HfTiCN in R3m, rhombohedral was studied in PBE, where its electronic DOS in a window of about ±0.4 eV centered on the Fermi energy equals 0.274 states/eV per atom.
Neutral antisite Zr on the Cu sublattice in CuOsZr2 in P4/mmm, tetragonal (32-atom host supercell) was studied in PBE, where its electronic DOS in a window of about ±0.4 eV centered on the Fermi energy equals 0.829 states/eV per atom.
Mg in Im-3m was studied in PBE, where its electronic DOS in a window of about ±0.4 eV centered on the Fermi energy equals 0.457 states/eV per atom, its elastic modulus C11 equals 32.20 GPa, its elastic modulus C12 equals 36.17 GPa and its elastic modulus C44 equals 35.20 GPa.
Ni4HfAsP in Cmmm, orthorhombic was studied in revTPSS, where its electronic DOS in a window of about ±0.4 eV centered on the Fermi energy equals 0.685 states/eV per atom.
A neutral Al monovacancy in D019 yttrium trialuminide (24-atom host supercell) was studied in LAK, where its electronic DOS in a window of about ±0.4 eV centered on the Fermi energy equals 0.367 states/eV per atom.
Neutral antisite Mo on the Ta sublattice in MoTaS4 in P-6m2, hexagonal (24-atom host supercell) was studied in PBE+D3(BJ), where its electronic DOS in a window of about ±0.4 eV centered on the Fermi energy equals 0.282 states/eV per atom.
Within PBE, substitutional Lu on the La site (4-fold site) in La3Si2 in P4/mbm, tetragonal (sublattice concentration 1/18) is found to have an electronic DOS in a window of about ±0.4 eV centered on the Fermi energy of 0.986 states/eV per atom.
cobalt in Fm-3m, cubic was studied in RPBE, where its electronic DOS in a window of about ±0.4 eV centered on the Fermi energy equals 1.144 states/eV per atom, its spin polarisation near the Fermi level equals -72.86 % and its largest on-site spin moment equals 1.681 μB. In experiments on Co (cubic close-packed (fcc), nanocrystalline, Fm-3m), the ordered moment is 1.8 μB (film, 21.6 nm, for Co, 300 K, SQUID magnetometry).
LiFe6Si3Ge in R3m was studied in PBEsol, where its electronic DOS in a window of about ±0.4 eV centered on the Fermi energy equals 0.716 states/eV per atom, its spin polarisation near the Fermi level equals -59.61 %, its largest on-site spin moment equals 1.546 μB and its mixing enthalpy with respect to R-3m LiFe6Ge4 and R-3m LiFe6Si4 equals -0.568 meV/atom.
Within r²SCAN, a neutral Sb monovacancy (site 2 of 2) in Ga4In2P3Sb3 in Pmm2, orthorhombic (24-atom host supercell) is found to have an electronic DOS in a window of about ±0.4 eV centered on the Fermi energy of 0.170 states/eV per atom.
Within r²SCAN, substitutional Ga on the Al site (next to 9 Al and 5 Ru) in Al3Ru2 in I4/mmm, tetragonal (dopant: Ga, 16.7%) is found to have an electronic DOS in a window of about ±0.4 eV centered on the Fermi energy of 0.318 states/eV per atom.
Substitutional Ni on the Si site in titanium monosilicide in Cmmm, orthorhombic (sublattice concentration 1/16) was studied in PBEsol, where its electronic DOS in a window of about ±0.4 eV centered on the Fermi energy equals 0.624 states/eV per atom.
orthorhombic tungsten ditelluride was studied in PBE+D3(BJ), where its electronic DOS in a window of about ±0.4 eV centered on the Fermi energy equals 0.295 states/eV per atom.
Within LDA, substitutional Ba on the La site in Ru3LaSi2 in P6/mmm, hexagonal (sublattice concentration 1/9) is found to have an electronic DOS in a window of about ±0.4 eV centered on the Fermi energy of 0.582 states/eV per atom.
Neutral antisite Cu on the Al sublattice (site 5 of 5) in Al7Cu in P2/m, monoclinic (32-atom host supercell) was studied in PBEsol, where its electronic DOS in a window of about ±0.4 eV centered on the Fermi energy equals 0.376 states/eV per atom.
Within PBE, a neutral N vacancy in Hf4CNS2 in P-3m1 (32-atom cell) is found to have an electronic DOS in a window of about ±0.4 eV centered on the Fermi energy of 0.348 states/eV per atom.